{"compound": "NbPtGe", "space_group": "Pnma", "system": "(112) surface", "method": "r2SCAN meta-GGA", "γ_surf [J/m2]": 1.51}
{"compound": "NiAs-type titanium monoantimonide", "space_group": "P63/mmc", "method": "rev-vdW-DF2", "V/N [Å³/atom]": 21.8, "measured": "volume 22.91 Å³/atom (diffraction)"}
{"compound": "C2CaNi", "space_group": "Amm2", "method": "r2SCAN meta-GGA", "V/N [Å³/atom]": 12.4}
{"compound": "BaHg8", "space_group": "C2/m", "method": "r2SCAN meta-GGA", "mass density [g/cm³]": 11.33, "E_compound − E_competing phases [meV/atom]": 61, "E_coh per atom [eV per atom]": 0.84, "Fermi-level density of states [per eV per atom]": 0.36}
{"compound": "BeCdSn2As4", "space_group": "I-4", "method": "DD-RSH-CAM with spin-orbit coupling", "theoretical DD-RSH-CAM minimum direct gap minus fundamental gap [eV]": 0.00}
{"compound": "Mg3Al2Se6", "space_group": "R3", "method": "r2SCAN+rVV10", "V/N [Å³/atom]": 26.1}
{"compound": "MgN2Zr", "space_group": "I41/amd", "method": "HSE06 hybrid DFT", "theoretical Eg [eV]": 1.60}
{"compound": "Os2Sn3 (001)", "space_group": "P-4c2", "method": "r2SCAN meta-GGA", "γ_surf [J/m2]": 1.66}
{"compound": "AlOs", "space_group": "Pm-3m", "method": "r2SCAN meta-GGA", "shear modulus [GPa]": 134, "Young's modulus [GPa]": 343}
{"compound": "AsMnNi (210)", "space_group": "Pnma", "method": "r2SCAN meta-GGA", "γ_surf [J/m2]": 0.91}
{"compound": "Ruddlesden-Popper Al2La2O7Sr", "method": "DFT (PBEsol)", "mass density [g/cm³]": 6.18, "E_compound − E_competing phases [meV/atom]": 9}
{"compound": "magnesium metaborate", "space_group": "C2/c", "system": "element: B, hole: whole", "method": "r2SCAN, with a whole hole", "energy of the first inflection in the boron K-edge XANES in the full core-hole (FCH) approximation [eV]": 196.5, "position of the first B K-edge XANES peak (full core hole) [eV]": 196.9, "full-core-hole (FCH) B 1s photoabsorption cross section at the lowest-energy peak [Mb]": 11.215, "position of the boron K-edge absorption maximum in the full core-hole (FCH) approximation [eV]": 196.9}
{"compound": "two-layer pseudowollastonite (CaSiO3)", "space_group": "C2/c", "method": "diffusion Monte Carlo on cohesion (with LDA's fixed nodes)", "E_coh (DMC) [eV per atom]": 6.29}
{"compound": "Al3BN4", "space_group": "Cm", "method": "diffusion Monte Carlo on cohesion (with LDA's fixed nodes)", "E_coh (DMC) [eV per atom]": 5.83}
{"compound": "PTaZr", "space_group": "Pnma", "method": "r2SCAN+rVV10", "mass density [g/cm³]": 9.97, "E_compound − E_competing phases [meV/atom]": -67, "E_coh per atom [eV per atom]": 7.11, "Fermi-level density of states [per eV per atom]": 0.44}
{"compound": "Fe4O5", "space_group": "Cmcm", "method": "r2SCAN meta-GGA", "remark": "the magnetic order is undecided", "net magnetic moment μ [Bohr magnetons per atom]": 0.49}
{"compound": "LiNi2O4", "space_group": "Imma", "method": "r2SCAN+U", "mass density [g/cm³]": 4.84, "E_compound − E_competing phases [meV/atom]": -14}
{"compound": "Sc5MgCo4", "space_group": "R-3m", "method": "r2SCAN meta-GGA", "V/N [Å³/atom]": 17.0}
{"compound": "HfO4V", "space_group": "C2/m", "method": "HSE06 hybrid DFT", "remark": "the magnetic order is undecided", "net magnetic moment μ [Bohr magnetons per atom]": 0.00}
{"compound": "PdSn4", "space_group": "Ccce", "method": "r2SCAN meta-GGA", "net magnetic moment μ [Bohr magnetons per atom]": 0.00}
{"compound": "GdScSi", "space_group": "I4/mmm", "method": "r2SCAN meta-GGA", "formation energy from the elements [eV per atom]": -0.73}
{"compound": "C6H5N3", "space_group": "P21/m", "method": "diffusion Monte Carlo on cohesion (with LDA's fixed nodes, against r2SCAN)", "diffusion Monte Carlo correction to the cohesive energy [eV per atom]": 0.02}
{"compound": "Ga4SnSb2Te", "space_group": "I-42m", "method": "HSE06 hybrid DFT", "theoretical smallest direct band-gap energy Eg,dir [eV]": 0.66, "mass density [g/cm³]": 5.41, "E_compound − E_competing phases [meV/atom]": 18}
{"compound": "SrBe3O4", "space_group": "P-62c", "system": "(20-23) surface", "method": "r2SCAN meta-GGA", "γ_surf [J/m2]": 1.31}